{"compound": "Ni6BSn2", "space_group": "Fm-3m", "system": "neutral Ni vacancy, 36-atom cell, from the pure elements", "method": "LDA", "remark": "doubtful: it includes the strain energy of another functional's geometry", "E_f [eV]": 1.17}
{"compound": "monoclinic Sc4CN", "space_group": "C2/m", "method": "PBEsol", "remark": "without LO-TO splitting", "highest phonon wavenumber at q = 0 (without LO–TO splitting) [1/cm]": 570}
{"compound": "tetragonal Hf2PdH2 (hafnium palladium hydride)", "space_group": "I4/mmm", "system": "neutral missing palladium atom (VPd), relative to the pure elements, supercell of 25 atoms", "method": "PET-MAD-S 1.6 (machine-learned potential)", "E_f [eV]": 2.62}
{"compound": "Ta4Cr", "system": "(100) film, about 7 Å thick ({210} on the underlying cubic axes), with Nb for the outermost Ta", "method": "SCAN+rVV10", "electronic density of states near the Fermi level (within about 0.2 eV) [states/eV per atom]": 1.151}
{"compound": "nickel orthosilicate spinel", "system": "niobium dopant on a silicon site (NbSi), substituted fraction x = 1/4", "method": "r2SCAN+rVV10", "net spin magnetisation per cell [μ_B]": 15, "largest local magnetic moment (spin contribution) [μ_B]": 1.626}
{"compound": "V3Zn2N", "space_group": "P4132", "system": "neutral O interstitial, 24-atom cell, from the pure elements", "method": "LAK", "remark": "doubtful: it includes the strain energy of another functional's geometry", "E_f [eV]": 0.05}
{"compound": "monoclinic KEuPdO3 (potassium europium palladium oxide)", "space_group": "C2/m", "method": "SevenNet-0 (machine-learned potential)", "average volume per atom [A^3/atom]": 16.0, "experiment": "volume 15.13 Å³/atom (294 K, diffraction)"}
{"compound": "orthorhombic intermetallic Fe4Pd3Pt2", "space_group": "Imm2", "method": "HSE06", "remark": "doubtful: the cells may differ in a second way, such as a distortion that only some of them made, so their differences needn't come from the stated change", "largest local magnetic moment (spin contribution) [μ_B]": 3.550}
{"compound": "tetragonal Nb5Te4 (niobium telluride)", "space_group": "I4/m", "system": "arsenic dopant on a niobium site (AsNb) (7-fold site), substituted fraction x = 1/15", "method": "PBEsol", "electronic density of states near the Fermi level (within about 0.4 eV) [states/eV per atom]": 0.617}
{"compound": "monoclinic ThCsS2F", "space_group": "P2_1/m", "system": "(010) facet, film 8.4 angstroms in thickness", "method": "r²SCAN", "electron affinity (EA) [eV]": 1.92}
{"compound": "cubic intermetallic WFe4Al", "space_group": "F-43m", "method": "r²SCAN", "unit-cell edge length a [Å]": 6.715}
{"compound": "hexagonal Te2Se", "space_group": "P6_3mc", "system": "atomically thin sheet, 4L", "method": "r2SCAN+D3(BJ)", "average distance from each atom to its closest neighbor [Å]": 2.896, "thickness between the outermost atoms [Å]": 22.53, "mean interlayer spacing ⟨d⟩ [Å]": 6.356}
{"compound": "Ga2Cs2As2O", "system": "(110) thin film, ≈8-Å-thick layer with the outermost Cs substituted by Tl, indices in the ordered crystal's lattice basis", "method": "LDA", "ionization potential [eV]": 4.79}
{"compound": "rhombohedral Zr2ZnN (zirconium zinc nitride)", "space_group": "R-3m", "system": "(11-20) facet, film 6.5 angstroms in thickness", "method": "HISS+SOC", "remark": "doubtful: it includes the strain energy of another functional's geometry", "surface formation energy [J/m²]": 2.04}
{"compound": "tetragonal intermetallic La4YAu5", "space_group": "P4/mmm", "system": "(110) facet, film 10.4 angstroms in thickness", "method": "r²SCAN", "work function [eV]": 2.95}
{"compound": "NbS3-I", "space_group": "P-1", "system": "Pb substituting for Nb (site 1 of 2), 1 in 8", "method": "r2SCAN+D3(BJ)", "calculated max. energy gap near E_F [eV]": 0.356, "calculated energy of the lowest unoccupied state relative to the highest occupied state [eV]": 0.000, "experiment": "undoped NbS3 (P-1): band gap 1.0 eV (photoconduction edge)"}